With PBEsol, we obtain for 413 MAX phase AlTi4N3 ((0001) biaxial strain, ε = +1%) a strain energy of 3.158 meV/atom and a mean in-plane stress σ∥ (positive = tensile) of 4.651 GPa. Calculations on rutile GeO2 (P42/mnm, no. 136) (under biaxial strain of -3% in the (001) plane, other dimensions fixed) with PBE (remark: without LO-TO splitting) yield a highest optical phonon frequency at Γ of 864 cm^-1. In experiments on unstrained GeO2 (rutile, P42/mnm), the highest zone-centre phonon is 870 cm⁻¹ (B2g Raman). Calculations on cubic barium calcium iridium oxide (Ba2CaIrO6) (Fm-3m, no. 225) (+0.8% uniaxial strain parallel to [001]) with PBE (remark: not the ground state) yield a computed bandgap of 0.00 eV. Calculations on MnCo3 (R-3m) with r2SCAN yield a cell volume per atom of 11.5 Å^3/atom. Calculations on trigonal indium gallium aluminum antimonide (In3GaAl2Sb6) (P3m1, no. 156) with PET-OMAD-S (machine-learned potential) yield a formation energy of -0.08 eV atom⁻¹. Calculations on tetragonal strontium titanium niobium oxide (Sr2TiNbO6) (P4/mmm, no. 123) ((110) biaxial strain, ε = -0.8%) with PET-OMat-S (machine-learned potential) yield a cell volume per atom of 12.9 Å^3/atom. Calculations on Sc2GeHfO7 (Cm) (+2% biaxial strain in the (001) plane, other dimensions held) with revTPSS (remark: doubtful) yield a direction-averaged hole mass mh (harmonic mean) of 4.167 m_0. With PBE+D3(BJ), we obtain for trigonal Mo4S2Se3Te3 (P3m1, no. 156) a cell volume per atom of 20.6 Å^3/atom. With MACE-MPA-0 (machine-learned potential), we obtain for TiMoN2 (P4/mmm) (remark: without LO-TO splitting) a highest optical phonon frequency at Γ of 424 cm^-1. With PET-OMat-S (machine-learned potential), we obtain for cubic cesium arsenide (Cs3As) (Fm-3m, no. 225) a cell volume per atom of 45.7 Å^3/atom. Experiment gives Cs3As (P63cm) a volume of 46.77 Å³/atom (293 K, diffraction). With r2SCAN, we obtain for Ta3Cr3Ga2 (Pmm2) (remark: doubtful: it includes the strain energy of another functional's geometry) a formation energy of 0.09 eV atom⁻¹. With PBEsol, we obtain for tetragonal calcium bismuth arsenide (Ca4BiAs) (I4mm, no. 107) (P = 1 GPa) a lattice constant a of 4.603 Å, a length of lattice vector c of 16.21 Å, a density of 4.297 g/cm³, a mean nearest-neighbor separation of 3.051 Å, a shortest Ca–neighbor distance in the first coordination shell of 2.989 Å and a longest Ca–X distance (X = first-shell neighbor) of 3.833 Å. With TPSS, we obtain for trigonal SnSi5C6 (P3m1, no. 156) a direction-averaged hole mass mh (harmonic mean) of 0.599 m_0. Calculations on orthorhombic zirconium vanadium ruthenium silicide (Zr2VRu3Si3) (Amm2, no. 38) (+1.5% uniaxial strain parallel to [001]) with PBEsol yield a cell volume per atom of 14.9 Å^3/atom. Calculations on Mn6SiGeC2 (P4/mmm) with PBE yield a N(E) within ~0.2 eV of EF of 0.651 states/eV per atom, a spin polarization ratio near the Fermi energy of -36.20 % and a largest local spin magnetic moment μ_spin of 0.986 Bohr magnetons. With LDA, we obtain for α-Sn (Fd-3m) (+1.5% biaxial strain in the (001) plane) a lowest Γ-point phonon frequency excluding acoustic modes (imaginary reported as negative) of 188.3 cm^-1. Calculations on CdZrO3 (R3c) with PBE (remark: doubtful: it includes the strain energy of another functional's geometry) yield a formation energy of -2.40 eV atom⁻¹. With HSE06@PBE, we obtain for TlBiTe2 (R-3m) a computed direct band gap of 0.721 eV. Calculations on hexagonal W-Mo-Co compound WMoCo6 (P-6m2, no. 187) (P = 20 GPa) with PBE yield a cell volume per atom of 10.8 Å^3/atom. Calculations on zinc-blende CdTe ((001) biaxial strain, ε = -1%) with Stillinger-Weber (force field) yield a strain energy of 1.357 meV/atom and a mean in-plane stress σ∥ (positive = tensile) of -0.645 GPa. Calculations on orthorhombic Pb4SSeTe2 (Fmmm, no. 69) with PBE (remark: doubtful) yield an effective mass of electrons of 0.16 m_0. Calculations on monoclinic platinum palladium nickel silicide (PtPdNi2Si4) (Pm, no. 6) ((001) biaxial strain, ε = +1.2%) with PBE yield a lattice constant a of 5.473 Å, a lattice parameter b of 3.490 Å, a length of lattice vector c of 5.807 Å, a density of 7.954 g/cm³, a mean nearest-neighbor separation of 2.345 Å and a shortest Ni–neighbor distance in the first coordination shell of 2.319 Å. With PBEsol, we obtain for tetragonal strontium aluminum tin oxide (SrAl2SnO6) (P4/mmm, no. 123) a formation energy of -2.40 eV atom⁻¹. Calculations on Ti (P6/mmm) with RPBE (remark: doubtful: it includes the strain energy of another functional's geometry) yield a ΔE vs. HCP of 1.21 meV/atom.